Computed values

## Ti2NbCN2 (P3m1)
revTPSS results
DOS near EF (about ±0.2 eV): 0.373 states/eV per atom

## tetragonal SnP
GGA-PBE results
DOS near EF (about ±0.2 eV): 0.260 states/eV per atom
⟨vF⟩: 13.07 10⁵ m/s

## LaFePtSi₂ (I4̄m2)
GGA-PBEsol results
DOS near EF (about ±0.2 eV): 0.567 states/eV per atom

## Ge₄SSe₂Te (Pmm2)
GGA-PBEsol results
DOS near EF (about ±0.2 eV): 0.018 states/eV per atom

## Ag4In2SnSb (Pmm2)
GGA-PBE results
DOS near EF (about ±0.2 eV): 0.386 states/eV per atom

## black As, ε_[001] = -1.5%, uniaxial
r²SCAN results
DOS near EF (about ±0.2 eV): 0.065 states/eV per atom

## VSn₂S₆ (P3̄m1), at a pressure of 2 GPa
DFT-LDA results
remark: doubtful: the average over energy may be far from the value at the Fermi level itself, and can even change the other way
DOS near EF (about ±0.2 eV): 0.289 states/eV per atom

## NbTaC (P3m1)
GGA-PBE results
DOS near EF (about ±0.2 eV): 0.287 states/eV per atom
⟨vF⟩: 3.253 10⁵ m/s
G_Hill: 127.0 GPa
Young's modulus E in the Hill approximation: 324.0 GPa
elastic modulus C11: 440.7 GPa
elastic modulus C12: 150.1 GPa

## hcp Ru (P6₃/mmc), (112̄0) in-plane biaxial strain of -1.2%
GGA-PBEsol results
DOS near EF (about ±0.2 eV): 0.769 states/eV per atom
⟨vF⟩: 6.727 10⁵ m/s
E_strained − E_unstrained: 9.426 meV/atom
mean in-plane stress (negative in compression): -9.344 GPa

## NiCuAl₂ (P4/mmm)
GGA-PBEsol results
DOS near EF (about ±0.2 eV): 0.231 states/eV per atom
⟨vF⟩: 8.873 10⁵ m/s

## Fe₂AlB₂ MAB phase
GGA-PBE results
DOS near EF (about ±0.2 eV): 0.365 states/eV per atom
near-EF spin polarization: -2.33 %
maximum local spin moment: 1.376 μB
experiment: ordered moment 1 μB (orthorhombic AlFe2B2 type, powder, for Fe, magnetometry)

## Fe3PdNi2 (C2/m), -1% biaxial strain in the (001) plane
GGA-PBEsol results
DOS near EF (about ±0.2 eV): 0.839 states/eV per atom
near-EF spin polarization: -53.40 %
maximum local spin moment: 2.691 μB
E_strained − E_unstrained: 2.487 meV/atom
mean in-plane stress (negative in compression): -3.365 GPa